Calculated properties

Task: estimate the B3PW91 result for monoclinic Ge2Si (space group C2/m, No. 12) (+1% biaxial strain in the (001) plane, other dimensions held).
Answer: computed smallest direct gap 1.855 eV

Q: What does PET-OMAD-S (machine-learned potential) give for trigonal Ta5NbC6 (space group P-3m1, No. 164)?
A: The lowest optical phonon at the zone centre (negative if imaginary) is 68.60 cm⁻¹.

Q: What does PBEsol give for hexagonal TiP (space group P6_3/mmc, No. 194) (remark: without LO-TO splitting)?
A: The highest zone-center phonon is 427 cm⁻¹.

Task: estimate the PBE result for orthorhombic GeSi2O6 (space group C222, No. 21) (-1% uniaxial strain along [100]).
Answer: energy relative to the unstrained cell 0.582 meV/atom and uniaxial stress, positive in tension -1.138 GPa

Task: estimate the r²SCAN+D3(BJ) result for trigonal ordered Ga0.75In0.25N (space group P3m1, No. 156).
Answer: computed band gap 1.1 eV
When Ga0.75In0.25N (alloy, wurtzite, P63mc) is measured, the band gap is 2.71 eV (film, spectroscopic ellipsometry).

Q: What does optB88-vdW give for tetragonal ordered Mg0.5Zn0.5O (space group P-4m2, No. 115) (+2.4% biaxial strain in the (001) plane, other dimensions held)?
A: The electron effective mass is 0.25 electron masses.

Task: estimate the r2SCAN result for NaBiZr2O6 (space group R3) (+2% biaxial strain in the (10-10) plane, other dimensions held).
Answer: energy relative to the unstrained cell 7.970 meV/atom and mean in-plane stress, positive in tension 4.369 GPa

Task: estimate the r2SCAN result for orthorhombic Zr2LaCsO6 (space group Amm2, No. 38) (-3% uniaxial strain along [010]).
Answer: volume 14 Å³ per atom